First-principles data

* ordered PbSe0.5Te0.5(010) surface (C2/m, monoclinic), d_slab = 11.1 Å: r2SCAN theoretical minimum direct band gap 0.622 eV; vs measured: bulk PbSe0.5Te0.5 (alloy, Fm-3m): band gap = 0.3 eV (300 K, optical gap)
* Cs2TiF4Cl2(010) surface (C2/m, monoclinic), d_slab = 13.7 Å: HSE06 theoretical minimum direct band gap 4.843 eV
* InGaSTe (P-3m1, trigonal), atomically thin sheet, 2L: HSE06+D3 theoretical minimum direct band gap 0.795 eV
* Mg2Cd3STe4(11-20) surface (R3m, rhombohedral), d_slab = 6.7 Å: HSE06 theoretical minimum direct band gap 2.637 eV